| formula | symmetry | system | method | remark | calculated E$_g$ [eV] | observed |
|---|---|---|---|---|---|---|
| ZnSiO$_3$ | Ibam, #72 | -1.2% uniaxial deformation along [001] | DFT-PBE | - | 3.4 | - |
| W$_2$MoS$_4$Se$_2$ | - | two-dimensional crystal | hybrid DFT (HSE06) | - | 2.3 | - |
| NbZrTa$_2$Si$_8$ | Amm2, #38 | - | PW91 | - | 0.0 | - |
| ordered In$_{0.25}$Ga$_{0.75}$Te | P3m1, #156 | biaxially strained by +1.6% in the (0001) plane | r²SCAN+D3(BJ) | - | 0.3 | - |
| NbAs | I4$_1$md, #109 | biaxially strained by -1% in the (001) plane | DFT (LDA) | - | 0.0 | unstrained NbAs (I41md): band gap = 0 eV (metallic, no gap) |
| KAg$_3$Li$_4$S$_4$ | P$\bar{4}$3m, #215 | - | HSE06@PBE | - | 2.0 | - |
| ordered W$_{0.5}$Mo$_{0.5}$SeTe | P3m1, #156 | - | rev-vdW-DF2 | - | 0.5 | - |
| t-ZrO$_2$ | - | -0.5% uniaxial deformation along [110] | PBE0@PBE | - | 6.8 | unstrained ZrO2 (tetragonal, P42/nmc): band gap = 5.8 eV |
| NaBiS$_2$ | R$\bar{3}$m, #166 | - | hybrid DFT (HSE06) | - | 2.1 | NaBiS2 (alloy, Fm-3m): band gap = 1.4 eV (nanostructure, optical absorption) |
| In$_3$TlSb$_2$Bi$_2$ | Cm, #8 | - | DFT (LDA) | - | 0.0 | - |
| ordered W$_{0.25}$Mo$_{0.75}$ | Pmma, #51 | +3.6% uniaxial deformation along [001] | TPSS | - | 0.0 | - |
| Ca$_2$ZrSnO$_6$ | R3m, #160 | at the lattice parameters of Pb$_2$ZrSnO$_6$ | DFT-PBEsol | - | 3.3 | - |
| AsPS4 | I-4 | - | HSE03 | - | 1.3 | - |
| InAl$_5$N$_6$ | Cm, #8 | +2.4% biaxial strain parallel to (100), zero out-of-plane strain | HSE06@PBE | - | 3.7 | - |
| Hf$_2$TiWO$_8$ | Pmmm, #47 | - | r²SCAN+rVV10 | - | 0.0 | - |
| HfZrTi2Se8 | Pm | - | hybrid DFT (HSE06) | doubtful: the step to a band edge, which was taken from another method's bands, may not hold here | 1.1 | - |
| Ti3HfCN3 | R3m | +4.5% biaxial strain in the (0001) plane | optB88-vdW | - | 0.0 | - |
| rutile-type SiO$_2$ | - | at 4 GPa | PBE0@PBE | - | 8.7 | SiO2 (P42/mnm) at ambient pressure: optical gap = 8.75 eV (single crystal, 290 K, optical absorption threshold) |
| Cs$_2$SnCl$_6$ | Fm$\bar{3}$m, #225 | at 1 GPa | hybrid DFT (HSE06) | - | 3.9 | Cs2SnCl6 (Fm-3m) at ambient pressure: optical gap = 4.39 eV (powder, UV-vis absorption edge) |
| Nb2SiAs | P63/mmc | - | DFT (LDA) | - | 0.0 | - |
| WNb$_3$Se$_7$Te | P3m1, #156 | +1.5% biaxial strain parallel to (0001), zero out-of-plane strain | PBE+D3(BJ) | - | 0.0 | - |
| PtNiGeSi | Pmn21 | +2.4% biaxial strain in the (100) plane | SCAN | - | 0.0 | - |
| K$_2$SrH$_2$I$_2$ | P4/mmm, #123 | at 4 GPa | PBE+D3(BJ) | - | 2.8 | - |
| Ti$_2$HfTa$_2$Si$_5$ | R3m, #160 | - | PBE+SOC | - | 0.0 | - |